DFT results

Compound & Space group & Case & Functional & Result & experiment \\
\hline
sulvanite-type Cu3NbS4 & - & - & PBE & D_calc 4.020 g/cm3; ⟨dNN⟩ 2.340 Å; unit-cell parameter a 5.541 Å; average nearest-neighbor distance at the 4-coordinate Nb site 2.320 Å & a = 5.5 Å (X-ray diffraction) \\
h-BN & P6_3/mmc, no. 194 & +1.5% uniaxial strain along [1-100] & rVV10 & unit-cell parameter a 2.546 Å; cell parameter along the c axis 6.662 Å; D_calc 2.225 g/cm3; ⟨dNN⟩ 1.459 Å; shortest bond length from B to its first coordination sphere 1.459 Å; longest B–neighbour distance in the first coordination sphere 1.472 Å & unstrained BN (hexagonal (h-BN), P63/mmc): a = 2.5, c = 6.6 Å; unstrained BN (layered, graphite-like, P63/mmc): density = 2.25 g/cm³ \\
Pd2Au & Cmcm, no. 63 & at 8 GPa & PET-OMat-S (machine-learned potential) & volume per atom 15.4 Å3/atom & - \\
CdGeNP & P3m1, no. 156 & at 2 GPa & PBE & calculated minimum direct band gap 0.448 eV & - \\
WMo3S8 & Pmm2 & +2% biaxial strain in the (010) plane & SevenNet-0+D3(BJ) (machine-learned potential) & energy relative to the unstrained structure 11.78 meV atom⁻¹; average in-plane stress (tensile positive) 5.300 GPa & - \\
ZnSiO3 & Imm2, no. 44 & +2.4% uniaxial strain along [100] & PBEsol & unit-cell parameter a 2.817 Å; unit cell dimension b 10.80 Å; cell parameter along the c axis 5.842 Å; D_calc 5.287 g/cm3; ⟨dNN⟩ 1.834 Å; shortest bond length from Zn to its first coordination sphere 1.990 Å & unstrained ZnSiO3 (ilmenite, R-3): density = 5.253 g/cm³ (X-ray density, powder X-ray diffraction) \\
Cs3As & Fm-3m, no. 225 & at 2 GPa & SevenNet-l3i5 (machine-learned potential) & bulk modulus 23 GPa & - \\
TaInS2 & P-6m2, no. 187 & +0.5% uniaxial strain along [1-100] & PBEsol & density of states within about 0.2 eV of the Fermi energy 0.313 states/eV per atom; mean Fermi speed 5.024 10⁵ m/s; energy relative to the unstrained structure 0.160 meV atom⁻¹; uniaxial stress (tension positive) 0.724 GPa & - \\